C2Hf5N3 (#139) / GGA-PBEsol / volume 11.7 Å³ per atom
PdPtNi6 (Pmm2), spins ferromagnetic / GGA-PBEsol / lattice constant a 4.153 Å / lattice constant b 5.074 Å / lattice constant c 4.402 Å / density 11.70 g/cm³ / mean distance to the nearest neighbour 2.486 Å
MnP-type AsFe (#62), -1.6% isotropic strain within the (001) plane / GGA-PBEsol / lattice constant a 5.297 Å / lattice constant b 3.167 Å / lattice constant c 6.042 Å / density 8.569 g/cm³ / mean distance to the nearest neighbour 2.293 Å / shortest distance from As to its first shell of neighbours 2.293 Å [experiment: AsFe (orthorhombic MnP-type, Pnma): a = 5.442, b = 3.373, c = 6.028 Å (300 K, Pnma setting, diffraction, on the paper's own axes); unstrained AsFe (orthorhombic, Pnma): density = 7.85 g/cm³]
AlAsGaSb (#156) / r²SCAN (remark: doubtful: the gap is so narrow that the bands may be crossed or inverted) / theoretical smallest direct gap 0.085 eV
AlNbO8Si2 (#119) / GGA-PBE / density 4.231 g/cm³ / mean distance to the nearest neighbour 1.694 Å / lattice constant a 6.295 Å / lattice constant c 6.021 Å / mean distance from the Al site to its 8 nearest neighbours 2.125 Å
GeSi3Ti2Zr2 (#6), +1.2% isotropic strain within the (100) plane / DFT-LDA / density of states within about 0.2 eV of the Fermi level 0.335 states/eV per atom / energy relative to the unstrained cell 3.993 meV/atom / mean in-plane stress, positive in tension 3.310 GPa
Al2InN4Sc (#156), +2% isotropic strain within the (10-10) plane / GGA-PBE / volume 13.3 Å³ per atom
Ga3AlN4 (Cmmm) / GGA-PBE / density 6.433 g/cm³ / mean distance to the nearest neighbour 2.096 Å / lattice constant a 5.975 Å / lattice constant b 8.452 Å / lattice constant c 2.987 Å / mean distance from the Ga site to its 6 nearest neighbours 2.124 Å
AuNdPb (#186) / r2SCAN+D3(BJ) / net magnetic moment 1.14 μB per atom
K4CaNi3F12 (Cmmm) / PBE+U / lattice constant a 8.319 Å / lattice constant b 16.60 Å / lattice constant c 4.207 Å
As5K3O9 (#157) / MACE-MPA-0 (machine-learned potential) (remark: without LO-TO splitting) / highest zone-center phonon frequency 819 cm⁻¹
ordered Ga0.5Al0.5N (#166), +1% isotropic strain within the (0001) plane / PBE0@PBE / theoretical band gap 4.16 eV
ordered Ta0.5Nb0.5Bi (#44) / RPBE / theoretical band gap 0.00 eV
Ga2AlN3 (P3m1), P3m1 order with 17% unlike pairs / HSE / theoretical band gap 3.68 eV [experiment: Ga2AlN3 (alloy, P63mc): band gap = 4.09 eV (film, photoluminescence peak)]
As4Fe3Ni (#6), lattice fixed to that of Fe3NiP4 / DFT-LDA / theoretical band gap 0.00 eV
CdI2, 2D slab, biaxial strain ε∥ = +4% / HSEsol / theoretical smallest direct gap 3.680 eV
Fe3Li3Se4 (#8), lattice fixed to that of Fe3Cu3Se4 / GGA-PBEsol / density of states within about 0.2 eV of the Fermi level 0.829 states/eV per atom / spin polarisation near the Fermi level -39.11 % / largest spin moment on one atom 2.404 μB
O5SiW (#107) / PBE+D3(BJ)+SOC / theoretical smallest direct gap 1.754 eV
CSc3Tl (#221) / WC / volume 18.3 Å³ per atom
CsCl-type AlRu / GGA-PBE (remark: without LO-TO splitting) / highest zone-center phonon frequency 310 cm⁻¹
TaS2, sheet / r²SCAN / work function 6.07 eV
Ge2ZrTiO6 (Pmm2) / MACE-MPA-0 (machine-learned potential) / volume 13.8 Å³ per atom
ordered GeS0.5Se0.5 (#31), +0.8% isotropic strain within the (010) plane / rev-vdW-DF2 / volume 22.5 Å³ per atom
NaO3Ta (#148) / GGA-PBEsol (remark: doubtful) / theoretical band gap 4.77 eV [experiment: NaO3Ta (perovskite, Pnma): band gap = 4.0 eV (approximate)]